{"compound": "RaMnTeO6", "space_group": "P312", "method": "DD-r2SCANH", "calculated band gap [eV]": 4.63}
{"compound": "C7H6IN3O4S2", "space_group": "P1, no. 1", "method": "HSE06+D3(BJ)", "calculated band gap [eV]": 4.27}
{"compound": "Pd1 Sb3 Ta2", "space_group": "P-4m2, no. 115", "method": "r2SCAN-L", "calculated band gap [eV]": 0.00}
{"compound": "Co1 Cr2 Se4", "space_group": "C2/m, no. 12", "system": "ε_biax = -1.5% in the (001) plane", "method": "PBEsol+DMFT", "calculated band gap [eV]": 0.00}
{"compound": "Pt1 S2 Te2 V1", "space_group": "P2/m, no. 10", "method": "vdW-DF-cx", "calculated band gap [eV]": 0.00}
{"compound": "Ag2 Ba1 Ge1 S1 Se3", "space_group": "Cm, no. 8", "system": "+1.5% equibiaxial strain in (010), other strain components zero", "method": "optB88-vdW", "remark": "doubtful: the gap is so narrow that the bands may be crossed or inverted", "calculated band gap [eV]": 0.11}
{"compound": "SrCu3InS4", "space_group": "Ama2", "method": "PBE0", "calculated band gap [eV]": 2.62}
{"compound": "Au4S3", "space_group": "I41/amd", "method": "LDA", "calculated band gap [eV]": 0.00}
{"compound": "carbon ditelluride (CTe2)", "space_group": "P42/mnm, no. 136", "method": "HSE12", "calculated band gap [eV]": 1.86}
{"compound": "CH4P2Se", "space_group": "P21212", "system": "at 0.5 GPa", "method": "HSE06+D3", "calculated band gap [eV]": 1.69}
{"compound": "Mn4 Pb1 Sc4 Si3", "space_group": "I4mm, no. 107", "system": "magnetic ordering: ferromagnetic", "method": "rMS-RPBEl", "calculated band gap [eV]": 0.00}
{"compound": "B1 Ga5 P4 Sb2", "space_group": "Pmm2, no. 25", "method": "HSE06", "calculated band gap [eV]": 0.45}
{"compound": "Au2 U1", "space_group": "Cmmm, no. 65", "system": "ε_biax = +2% in the (001) plane", "method": "r2SCAN-L", "calculated band gap [eV]": 0.00}
{"compound": "Ba2CaUO6", "space_group": "Fm-3m", "method": "r2SCAN0", "calculated band gap [eV]": 5.20}
{"compound": "Ga4GeSb2Te", "space_group": "Fmm2", "system": "I-42m order", "method": "HLE17", "remark": "doubtful: the gap is so narrow that the bands may be crossed or inverted", "calculated band gap [eV]": 0.05}
{"compound": "Cu1 Nb1 O3", "space_group": "P21/c, no. 14", "system": "+2% equibiaxial strain in (001), other strain components zero", "measured": "unstrained Cu1 Nb1 O3 (C2/m): band gap = 1.89 eV (powder, diffuse reflectance)", "method": "WC", "calculated band gap [eV]": 0.85}
{"compound": "Br4 Cl2 Cs2 S1", "space_group": "I4/mmm, no. 139", "method": "HSE06", "calculated band gap [eV]": 2.58}
{"compound": "ordered SnSe0.5Te0.5", "system": "sheet", "method": "HSE06", "calculated band gap [eV]": 0.68}
{"compound": "Ba1 O3 V1", "space_group": "Pm-3m, no. 221", "system": "-1.5% strain applied along the [111] axis", "method": "PBEsol", "calculated band gap [eV]": 0.00}
{"compound": "ordered Ba2.5Sr0.5LaSn4", "space_group": "I4/mmm, no. 139", "method": "HSE12", "calculated band gap [eV]": 0.00}
{"compound": "ordered Cu2Si0.5Ge0.5Te3", "space_group": "Cm, no. 8", "method": "HSE12s", "calculated band gap [eV]": 0.00}
{"compound": "S5 Sn3 Te3 Ti1", "space_group": "P3m1, no. 156", "method": "mBEEF", "calculated band gap [eV]": 0.00}
{"compound": "potassium lead tribromide (KPbBr3)", "space_group": "Pnma, no. 62", "method": "HSE06@PBE", "calculated band gap [eV]": 4.13}
{"compound": "Nb6IrCo", "space_group": "I4/mmm", "method": "r2SCAN", "calculated band gap [eV]": 0.00}